Simulation summary

[HSE06@PBE] rubidium lanthanum oxide RbLaO2 in No. 166, at a pressure of 7.5 GPa: theoretical smallest direct gap = 4.668 eV
[AM05] antifluorite potassium selenide: theoretical smallest direct gap = 2.354 eV
[r²SCAN] ordered Cd0.5Zn0.5S in No. 115: theoretical smallest direct gap = 1.891 eV
[r²SCAN+rVV10] potassium indium telluride KInTe2 in No. 140: theoretical smallest direct gap = 1.505 eV
[PBE0@PBE] antifluorite Na2Se in Fm-3m, -0.5% biaxial strain in the (111) plane: theoretical smallest direct gap = 3.661 eV
[GW (G0W0 from PBE)] ScAl2N3 in P3m1: theoretical smallest direct gap = 4.133 eV
[GGA-PBE] α-GeTe in R3m, +0.75% biaxial strain in the (0001) plane: theoretical smallest direct gap = 0.760 eV
[GW (G0W0 from LDA)] Al3PAs2 in No. 156: theoretical smallest direct gap = 2.551 eV
[GW (G0W0 from PBE)] rock-salt CaSe in Fm-3m, +3% uniaxial strain along [001], other dimensions held: theoretical smallest direct gap = 4.613 eV; vs experimental value: unstrained CaSe (Fm-3m): smallest direct gap = 4.9 eV (at an unstated temperature)
[PBE0@PBE] GaAl2As2Sb in I-4m2: theoretical smallest direct gap = 2.349 eV
[HSE06@PBE] rock-salt calcium sulfide, +2.4% biaxial strain parallel to (001): theoretical smallest direct gap = 4.421 eV; vs experimental value: unstrained CaS (Fm-3m): smallest direct gap = 5.34 eV
[GW (G0W0 from PBE)] mercury zinc sulfide HgZn2S3 in No. 156: theoretical smallest direct gap = 1.430 eV
[r²SCAN] anatase titanium dioxide: theoretical smallest direct gap = 2.877 eV; vs experimental value: smallest direct gap = 3.5 eV (anatase)
[DFT-LDA] sphalerite zinc telluride, +3% biaxial strain parallel to (001): theoretical smallest direct gap = 0.832 eV; vs experimental value: unstrained ZnTe (cubic, F-43m): band gap = 2.28 eV (300 K, direct)
[HSE06@PBE] rubidium bromide in No. 225, cell parameters taken from KBr: theoretical smallest direct gap = 5.866 eV; vs experimental value: unstrained RbBr (rocksalt, Fm-3m): band gap = 7.4 eV
[GW (G0W0 from LDA)] lithium antimonide in No. 225: theoretical smallest direct gap = 3.191 eV; vs experimental value: Li3Sb (Fm-3m): smallest direct gap = 3.1 eV (film, optical)
[PBE0] B1 lead telluride: theoretical smallest direct gap = 1.594 eV; vs experimental value: smallest direct gap = 0.32 eV (rocksalt, 300 K)
[GW (G0W0 from PBE)] antifluorite Li2S in Fm-3m, at 15 GPa: theoretical smallest direct gap = 6.856 eV
[PBE0] lithium carbide LiC in No. 71, +1.6% biaxial strain parallel to (001): theoretical smallest direct gap = 5.454 eV
[HSE06@PBE] germanium carbide in No. 166, (0001) biaxial strain, ε∥ = +2.4%, ε⊥ = 0: theoretical smallest direct gap = 2.070 eV
[GGA-PBEsol] Ga2AlPN2 in No. 119 (remark: doubtful: the gap is so narrow that the bands may be crossed or inverted): theoretical smallest direct gap = 0.305 eV
[r²SCAN] AlB2N2P in No. 119: theoretical smallest direct gap = 1.488 eV
[HSE06@PBE] w-aluminum nitride, (0001) biaxial strain, ε∥ = +1%, ε⊥ = 0: theoretical smallest direct gap = 5.279 eV; vs experimental value: unstrained AlN (2H, P63mc): band gap = 6.2 eV (direct)
[B3PW91] ordered Si0.5Ge0.25Sn0.25 in No. 115, -1% biaxial strain parallel to (001): theoretical smallest direct gap = 1.412 eV
[DFT-LDA] GaBNP in No. 156: theoretical smallest direct gap = 0.507 eV
[PBE+D3(BJ)] fluorite-type strontium chloride: theoretical smallest direct gap = 5.508 eV; vs experimental value: band gap = 7.5 eV (Cl K and L2)
[AM05] cubic gallium antimonide, (001) biaxial strain, ε∥ = -3.6%, ε⊥ = 0: theoretical smallest direct gap = 0.484 eV; vs experimental value: unstrained GaSb (F-43m): band gap = 0.67 eV (298 K)
[PBE+U] delafossite ScCuO2 in No. 166: theoretical smallest direct gap = 2.647 eV; vs experimental value: optical gap = 3.88 eV (3-layer polytype, powder, UV-vis absorption spectra)
[HSE06@PBE] stishovite (silica): theoretical smallest direct gap = 7.540 eV; vs experimental value: optical gap = 8.75 eV (single crystal, 290 K, optical absorption threshold)
[HSE06@PBE] β-sodium azide, +3% [11-20] uniaxial strain (remark: doubtful: the cells may differ in a second way, such as a distortion that only some of them made, so their differences needn't come from the stated change): theoretical smallest direct gap = 5.816 eV
[HSE06@PBE] T2-MgAl2C2 in P-3m1, -1% uniaxial strain along [11-20]: theoretical smallest direct gap = 3.860 eV
[GW (G0W0 from PBE)] ordered Ga0.5Al0.5As in No. 156: theoretical smallest direct gap = 1.488 eV